{"compound": "Nb3Ru2Al", "space_group": "P4/mmm", "method": "r2SCAN meta-GGA", "computed electronic band gap [eV]": 0.00}
{"compound": "TaNbMoP3", "space_group": "P3m1", "method": "PET-OMat-S (machine-learned potential)", "C44 [GPa]": 181.7, "Poisson's ratio ν_H in the Hill approximation": 0.237, "speed of sound (longitudinal, polycrystalline) [km/s]": 6.610, "polycrystalline transverse sound velocity [km/s]": 3.881, "θ_D^el [K]": 513.5}
{"compound": "perovskite potassium magnesium fluoride", "space_group": "Pm-3m", "method": "DFT-LDA", "compression modulus [GPa]": 89, "expt.": "bulk modulus = 75.11 GPa (perovskite, single crystal, 293 K, adiabatic, ultrasonic pulse)"}
{"compound": "CdSnS2", "space_group": "R3m", "method": "GGA-PBEsol", "effective mass of electrons [mₑ]": 0.51}
{"compound": "TiAlN", "space_group": "I-4m2", "method": "PET-OMAD-S (machine-learned potential)", "compression modulus [GPa]": 170}
{"compound": "YGaN2", "space_group": "P-4m2", "method": "PET-OMat-S+D3(BJ) (machine-learned potential)", "remark": "without LO-TO splitting", "top zone-centre optical mode [1/cm]": 591}
{"compound": "Ba2MoWO8", "space_group": "I-4", "method": "PET-OMAD-S (machine-learned potential)", "isotropic shear modulus μ (Hill approximation) [GPa]": 24.59, "VRH-averaged elastic modulus E [GPa]": 64.89, "highest phonon frequency at q = 0 for the cell used in the calculation [1/cm]": 909.6, "enthalpy of mixing ΔH_mix from the I41/a end members BaMoO4 and BaWO4 [meV/atom]": 0.100, "Poisson's ratio ν_H in the Hill approximation": 0.320, "speed of sound (longitudinal, polycrystalline) [km/s]": 4.025}
{"compound": "φ-AgIn2", "system": "at 2 GPa", "method": "GGA-PBEsol", "relative volume variation [%]": -2.745}
{"compound": "AuIn2", "space_group": "Fm-3m", "method": "WC", "volume [Å³ per atom]": 23.4, "expt.": "volume = 22.91 Å³/atom (diffraction)"}
{"compound": "CsCl-type nickel monoaluminide", "method": "DFT-LDA", "remark": "without LO-TO splitting", "top zone-centre optical mode [1/cm]": 308}
{"compound": "ZrRuPtSi2", "space_group": "I-4m2", "method": "GGA-PBEsol", "volume [Å³ per atom]": 15.4}
{"compound": "hexagonal diamond silicon", "system": "+0.5% uniaxial strain along [11-20]", "method": "GGA-PBE", "volume [Å³ per atom]": 20.6, "expt.": "unstrained Si (Fd-3m): volume = 20.02 Å³/atom (diffraction)"}